crystal	symmetry	functional	result	lab value
Ga₂Sn₂S₅	No. 33	HSE06, corrected for spin-orbit coupling	theoretical minimum direct energy gap 2.42 eV	-
Na₂CdGe₂S₆	No. 9	PBE+D3	E_f -0.7 eV per atom	-
C15 HoIr₂	-	MS2	V/N 17 A^3/atom	volume = 17.60 Å³/atom (diffraction)
KY(TeO₃)₂	No. 62	r2SCAN+D4	lattice parameter a 13.512 Å; b 6.011 Å; c-axis lattice parameter 8.446 Å	a = 13.563, b = 5.991, c = 8.56 Å (298 K, diffraction, on the paper's own axes)
Ba2V2Te2O11	P21/m	BEEF-vdW	V/N 17 A^3/atom	volume = 16.18 Å³/atom (293 K, diffraction)
HoCoO3	Pnma	vdW-DF3-opt2	lattice parameter a 5.463 Å; b 7.316 Å; c-axis lattice parameter 5.072 Å	a = 5.416, b = 7.375, c = 5.144 Å (diffraction, on the paper's own axes)
Sc₂Al	No. 194	HSE06+D3	net spin moment 0.2 Bohr magnetons per atom	-
half-Heusler lithium zinc phosphide	-	HSE	theoretical electronic band gap 1.9 eV	band gap = 2.12 eV (95 K)
Sr₂Si₅N₈	No. 31	HSE	lattice parameter a 5.697 Å; b 6.828 Å; c-axis lattice parameter 9.319 Å	-
Ba₃MgSb₂O₉	No. 194	r2SCAN+rVV10	lattice parameter a 5.833 Å; c-axis lattice parameter 14.401 Å	a = 5.844, c = 14.409 Å (diffraction)
caesium silver bismuth chloride double perovskite	No. 225	vdW-DF2	bulk modulus 24 GPa	-
CdMoTeO₆ (cadmium telluromolybdate)	No. 113	r2SCANh	theoretical electronic band gap 4.3 eV	band gap = 3.59 eV (tetragonal)
rock-salt NaF	Fm-3m	optB86b-vdW	bulk modulus 48 GPa	bulk modulus = 48.53 GPa (NaCl structure, 298 K, from single-crystal elastic constants)
KEuSiS₄	No. 4	PBE+D3	E_f -1.4 eV per atom	-
Th₃N₄ (trithorium tetranitride)	No. 166	vdW-DF3-opt2	lattice parameter a 3.872 Å; c-axis lattice parameter 27.136 Å	a = 3.87, c = 27.39 Å (hexagonal)
CsCl-type TmCd	Pm-3m	PBE0	Debye temperature TD 221 K	-
zinc-blende manganous sulfide	-	GGA-PBE	TO phonon frequency at Γ 284 1/cm	-
K2WO4	C2/m	GGA-PBE	E_f -2.2 eV per atom	formation enthalpy = -1580 kJ/mol (monoclinic)
layered perovskite neodymium dititanate	-	HSE06+D3	V/N 12 A^3/atom	volume = 12.25 Å³/atom (diffraction)
CsOH	Cmc21	rVV10	E_f -1.4 eV per atom	CsOH (Cmcm): formation enthalpy = -97.2 kcal/mol (298 K)
γ'-molybdenum monocarbide	-	r2SCAN+rVV10	rigidity modulus μ of the isotropic aggregate 141 GPa; Young's modulus of a randomly oriented polycrystal 373 GPa; polycrystalline Poisson's ratio ν 0.324; C11 544 GPa; C12 164 GPa; C13 326 GPa	MoC (hexagonal): Poisson's ratio = 0.204
Cr₂(SO₄)₃ (chromic sulphate)	No. 148	LAK	local spin moment on Cr 2.44 μB	-
copper metaborate CuB₂O₄	-	B3LYP	ion-clamped dielectric constant 3.24	-
goslarite (ZnSO₄·7H₂O)	-	r2SCANh	theoretical minimum direct energy gap 6.53 eV	-